DFT results

compound, symmetry, system, method, remark, result, measured
ordered Zr0.5Hf0.5Cu, "Pmma, orthorhombic", -, PET-OMat-S (machine-learned potential), -, volume 17.3 Å³/atom, -
Zn6S3Se2Te, "P4/mmm, tetragonal", -, SevenNet-l3i5 (machine-learned potential), without LO-TO splitting, highest zone-center phonon frequency 188 cm-1, -
YPb3, "Pm-3m, cubic", -, r2SCAN meta-GGA, -, Poisson's ratio (Hill average) 0.414, -
HfZrCSe, R3m, +2.4% biaxial strain in the (0001) plane, WC, -, "energy relative to the unstrained cell 17.88 meV/atom; mean in-plane stress, positive in tension 7.189 GPa", -
InB2N2P, "P3m1, trigonal", -, DFT (PBEsol), without LO-TO splitting, highest zone-center phonon frequency 961 cm-1, -
PrNi2Sb2, I4/mmm, -, PBE+U, not the ground state; doubtful: the cell isn't fully relaxed, net magnetic moment 0.41 μB/atom, -
ordered Al0.5Ga1.5O3, "R3, rhombohedral", "+3% (0001) biaxial strain, out-of-plane dimension fixed", HSE06@PBE, -, calculated band gap 3.91 eV, "Al0.5Ga1.5O3 (alloy, monoclinic beta, C2/m): band gap 5.15 eV (film, XPS energy loss onset)"
In2Ga3AlAs6, "P3m1, trigonal", (0001) in-plane biaxial strain of -0.5%, r2SCAN meta-GGA, -, "energy relative to the unstrained cell 0.644 meV/atom; mean in-plane stress, positive in tension -0.755 GPa", -
SrMgPt6O8, Pm-3, on the lattice of CaMgPt6O8, LDA (VWN), doubtful, density of states within about 0.4 eV of the Fermi level 0.223 states/eV per atom, -
ordered Sn0.5GeSi1.5N4, "Pm, monoclinic", -, PET-OMat-S (machine-learned potential), -, lowest optical phonon at the zone centre (negative if imaginary) 84.91 cm⁻¹, -
WCrO6, P4/mmm, -, SCAN, "doubtful: the run may have ended in a false, metastable or unconverged electronic or spin state", density of states within about 0.2 eV of the Fermi level 0.295 states/eV per atom; largest spin moment on one atom 0.493 μB, -
Rh2S3, R-3c, at 1.5 GPa, DFT (PBE), -, volume 16.3 Å³/atom, Rh2S3 (Pbcn) at ambient pressure: volume 15.54 Å³/atom (diffraction)
ordered In0.5Ga0.5Sb0.5As0.5, "R3m, rhombohedral", -, DFT (PBEsol), -, density 5.541 g/cm³; mean distance to the nearest neighbour 2.608 Å; lattice constant a 4.306 Å; lattice constant c 21.34 Å; mean distance from the Sb site to its 4 nearest neighbours 2.716 Å, -
TiS2, -, sheet, DFT-LDA, -, lowest optical phonon at the zone centre (negative if imaginary) 184.4 cm⁻¹, -
alpha-GaAsO4, P3121, -3% biaxial strain in the (11-20) plane, DFT (PBE), doubtful, hole mass (harmonic mean over directions) 4.787 m_e, -
A-lanthana, -, (0001) in-plane biaxial strain of +0.5%, DFT (PBE), -, static dielectric constant 31.9, unstrained La2O3 (P-3m1): static permittivity 30 (approximate value)